Simulation summary

1. VCr2CoRh4 (I4/mmm), at 3 GPa: PBEsol (remark: doubtful) a-axis length 5.259 angstrom, length of lattice vector c 7.173 angstrom, mass density 10.47 g/cm³, mean nearest-neighbour distance 2.583 angstrom, shortest center-to-vertex distance in the Rh coordination polyhedron 2.583 angstrom, maximum first-shell Rh–neighbour separation r_max 2.630 angstrom
2. Sc₂Se₃ (Fddd): r2SCAN a-axis length 7.734 angstrom, unit-cell parameter b 10.89 angstrom, length of lattice vector c 23.11 angstrom, mass density 4.462 g/cm³, mean nearest-neighbour distance 2.693 angstrom, shortest center-to-vertex distance in the Se coordination polyhedron 2.692 angstrom [experimental value: a = 7.668, b = 10.846 Å (diffraction cell quoted from ICSD 651804, on the paper's own axes), density 4.55 g/cm³ (Sc2S3 type, orthorhombic, 298 K)]
3. Cr2Ir (Fd-3m): r2SCAN a-axis length 6.631 angstrom, mass density 13.49 g/cm³, mean nearest-neighbour distance 2.479 angstrom, shortest center-to-vertex distance in the Ir coordination polyhedron 2.749 angstrom, maximum first-shell Ir–neighbour separation r_max 2.871 angstrom
4. LaF3 (P63/mmc), +1% uniaxial strain along [0001]: PBEsol a-axis length 4.115 angstrom, length of lattice vector c 7.355 angstrom, mass density 6.031 g/cm³, mean nearest-neighbour distance 2.401 angstrom, shortest center-to-vertex distance in the F coordination polyhedron 2.376 angstrom, maximum first-shell F–neighbour separation r_max 2.685 angstrom [experimental value: unstrained LaF3 (P-3c1): density 5.941 g/cm³ (single crystal, 299 K); unstrained LaF3 (P63/mmc): a = 4.148, c = 7.354 Å (diffraction)]
5. InAl5P3Sb3 (P3m1): r2SCAN a-axis length 4.149 angstrom, length of lattice vector c 20.58 angstrom, mass density 3.831 g/cm³, mean nearest-neighbour distance 2.487 angstrom
6. KCaNb₂O₆ (Cmmm): r2SCAN a-axis length 7.916 angstrom, unit-cell parameter b 8.006 angstrom, length of lattice vector c 3.998 angstrom, mass density 4.731 g/cm³, mean nearest-neighbour distance 2.132 angstrom, shortest center-to-vertex distance in the Ca coordination polyhedron 2.611 angstrom
7. La2PbI2 (R-3m), -1% biaxial strain in the (001) plane: HSE06+D3 a-axis length 4.607 angstrom, length of lattice vector c 32.99 angstrom, mass density 6.070 g/cm³, mean nearest-neighbour distance 3.252 angstrom, shortest center-to-vertex distance in the La coordination polyhedron 3.216 angstrom, maximum first-shell La–neighbour separation r_max 3.307 angstrom
8. Ag₄Au₅Zn (P2/m), +0.5% uniaxial strain along [100]: r2SCAN a-axis length 7.184 angstrom, unit-cell parameter b 2.892 angstrom, length of lattice vector c 8.441 angstrom, mass density 14.39 g/cm³, mean nearest-neighbour distance 2.797 angstrom, shortest center-to-vertex distance in the Ag coordination polyhedron 2.855 angstrom
9. AgMnTiS₄ (Imma), +3% biaxial strain in the (001) plane: r2SCAN a-axis length 7.284 angstrom, unit-cell parameter b 7.403 angstrom, length of lattice vector c 10.14 angstrom, mass density 4.117 g/cm³, mean nearest-neighbour distance 2.436 angstrom, shortest center-to-vertex distance in the Mn coordination polyhedron 2.447 angstrom
10. Ag₃RuF₇ (Cm): PBEsol a-axis length 8.637 angstrom, unit-cell parameter b 7.189 angstrom, length of lattice vector c 5.983 angstrom, mass density 5.892 g/cm³, mean nearest-neighbour distance 2.020 angstrom, β (conventional cell) 122.2 degrees
11. Cu₂HgSnSe₂S₂ (Fmm2), -0.8% biaxial strain in the (001) plane: r2SCAN a-axis length 8.024 angstrom, unit-cell parameter b 8.034 angstrom, length of lattice vector c 11.35 angstrom, mass density 6.072 g/cm³, mean nearest-neighbour distance 2.385 angstrom, shortest center-to-vertex distance in the Cu coordination polyhedron 2.291 angstrom
12. Ga₃Se₂S (P3m1), at 8 GPa: HSE06+D3 a-axis length 3.575 angstrom, length of lattice vector c 21.98 angstrom, mass density 5.448 g/cm³, mean nearest-neighbour distance 2.357 angstrom, shortest center-to-vertex distance in the S coordination polyhedron 2.304 angstrom, maximum first-shell S–neighbour separation r_max 2.305 angstrom
13. BaSr₂Ti₃O₉ (P3̄m1), +1.6% biaxial strain in the (0001) plane: r2SCAN a-axis length 5.666 angstrom, length of lattice vector c 6.764 angstrom, mass density 5.300 g/cm³, mean nearest-neighbour distance 2.142 angstrom, shortest center-to-vertex distance in the Ba coordination polyhedron 2.814 angstrom, maximum first-shell Ba–neighbour separation r_max 2.833 angstrom
14. RbLiPtF₆ (P312): r2SCAN a-axis length 5.246 angstrom, length of lattice vector c 6.219 angstrom, mass density 4.498 g/cm³, mean nearest-neighbour distance 2.050 angstrom
15. TiMoReS6 (Cm), +1.2% uniaxial strain along [100]: r2SCAN+D3(BJ) a-axis length 15.44 angstrom, unit-cell parameter b 3.190 angstrom, length of lattice vector c 7.056 angstrom, mass density 5.357 g/cm³, mean nearest-neighbour distance 2.387 angstrom, shortest center-to-vertex distance in the Mo coordination polyhedron 2.393 angstrom
16. Ba₂FeCu₃Ga₁₀ (Cm), at 2.5 GPa: r2SCAN a-axis length 10.81 angstrom, unit-cell parameter b 7.017 angstrom, length of lattice vector c 8.185 angstrom, mass density 7.031 g/cm³, mean nearest-neighbour distance 2.506 angstrom, shortest center-to-vertex distance in the Cu coordination polyhedron 2.333 angstrom
17. Hf3FeIr2 (P4/mmm), -2.4% biaxial strain in the (001) plane: r2SCAN a-axis length 3.147 angstrom, length of lattice vector c 9.954 angstrom, mass density 16.43 g/cm³, mean nearest-neighbour distance 2.748 angstrom, shortest center-to-vertex distance in the Hf coordination polyhedron 2.717 angstrom, maximum first-shell Hf–neighbour separation r_max 3.419 angstrom
18. Sn₂SeTe (Cm), -0.5% uniaxial strain along [100]: r2SCAN+rVV10 a-axis length 11.91 angstrom, unit-cell parameter b 4.325 angstrom, length of lattice vector c 4.643 angstrom, mass density 6.166 g/cm³, mean nearest-neighbour distance 2.799 angstrom, shortest center-to-vertex distance in the Te coordination polyhedron 2.974 angstrom
19. Pd5Ag2Cu2Sn3 (Imm2): r2SCAN a-axis length 3.992 angstrom, unit-cell parameter b 11.95 angstrom, length of lattice vector c 8.201 angstrom, mass density 10.45 g/cm³, mean nearest-neighbour distance 2.731 angstrom, shortest center-to-vertex distance in the Ag coordination polyhedron 2.761 angstrom
20. ScPd6Bi (P4/mmm): r2SCAN a-axis length 5.713 angstrom, length of lattice vector c 4.043 angstrom, mass density 11.23 g/cm³, mean nearest-neighbour distance 2.803 angstrom
21. TiSe (Pnma), +1.6% uniaxial strain along [001]: r2SCAN a-axis length 6.419 angstrom, unit-cell parameter b 3.476 angstrom, length of lattice vector c 6.338 angstrom, mass density 5.958 g/cm³, mean nearest-neighbour distance 2.536 angstrom, shortest center-to-vertex distance in the Se coordination polyhedron 2.536 angstrom [experimental value: TiSe (Pnma): a = 6.462, b = 3.494, c = 6.222 Å (diffraction, on the paper's own axes)]
22. Cs₄IrS₄ (C2/m), +3% uniaxial strain along [100]: HSE06 (remark: not the ground state) a-axis length 11.61 angstrom, unit-cell parameter b 7.972 angstrom, length of lattice vector c 7.285 angstrom, mass density 4.292 g/cm³, mean nearest-neighbour distance 2.823 angstrom, shortest center-to-vertex distance in the Cs coordination polyhedron 3.453 angstrom
23. Pd₂Cu₂Ag₃ (Cm): r2SCAN a-axis length 8.893 angstrom, unit-cell parameter b 3.836 angstrom, length of lattice vector c 6.226 angstrom, mass density 10.48 g/cm³, mean nearest-neighbour distance 2.720 angstrom, β (conventional cell) 98.16 degrees
24. RhAgCuAl₅ (P3m1): r2SCAN a-axis length 4.253 angstrom, length of lattice vector c 7.887 angstrom, mass density 5.500 g/cm³, mean nearest-neighbour distance 2.495 angstrom